Simulation summary

Compound; Symmetry; Case; Theory; Remark; Result; measured
monoclinic InSe; C2/m; -; LDA; -; calculated smallest direct gap 0.884 eV; InSe (hexagonal layered): smallest direct gap = 1.4 eV
CuCl; -; (110) film, about 9 Å thick, with Br for the outermost Cl; HSE06; -; calculated band gap 2.6 eV; -
HgZnTe2; R3m; (11-20) surface, 4.5 Å film; PBE; -; electron affinity 3.6 eV; -
stishovite (SiO₂); P4₂/mnm; (100) slab, 14.7 Å film; BKS (force field); -; surface energy 3.0 J/m2; SiO2 (phase not stated): mean surface energy = 0.287 J/m² (surface free energy in vacuo)
L21 Ni₂MnSn; -; Sb_Sn, 25% Sb; BLYP; -; "density of states within about 0.4 eV of the Fermi level 0.618 states/eV per atom; spin polarisation near the Fermi level -25.13 %; net spin moment of the cell 15.63 μB; largest spin moment on one atom 3.576 μB"; -
Ga2SeS; -; neutral S-on-Se antisite in a sheet, 48-atom cell, from the pure elements; LDA; doubtful: it includes the strain energy of another functional's geometry; formation energy -0.3 eV; -
KYF₄; R3̄m; -; LDA; -; volume 15 Å³/atom; KYF4 (P32): volume = 15.83 Å³/atom (293 K, diffraction)
ordered CuIn₀.₂₅Ga₀.₇₅O₂; P2/m; Al_Ga (site 1 of 3), 1 in 6; PET-OMAD-S+D3(BJ) (machine-learned potential); -; substitution energy -2.7 eV; -
ordered Ga₀.₅Al₁.₅O₃(112̄0) surface; R3̄; 7.3 Å film; r2SCAN; -; electron affinity 4.2 eV; -
rutile HfO₂(001) surface; -; 8.1 Å film; LDA; -; ionization energy 5.6 eV; -
InSbTe₃; R3m; 2D slab, 1 layer; PBE+D3(BJ); -; cleavage energy 0.5 J/m2; -
ScNbCo₂Sb₂; R3m; -; PBE; doubtful; hole mass (harmonic mean over directions) 1.153 m_e; -
HfSn2S5Se; P3m1; -; r²SCAN+D3(BJ); -; "lattice constant a 3.673 Å; lattice constant c 17.91 Å"; -
Zr₃WCo₂Si₃; Amm2; -; PW91; -; formation energy -0.7 eV/atom; -
ordered Ba₀.₅Sr₁.₅ZrO₄; Amm2; -; r2SCAN; doubtful: the cell and its end members may not have kept one structure; energy of mixing from Sr2ZrO4 and Ba2ZrO4 in the I4/mmm structure 7.954 meV/atom; -
WSiC₂; P4̄m2; -; PBE; -; volume 12 Å³/atom; -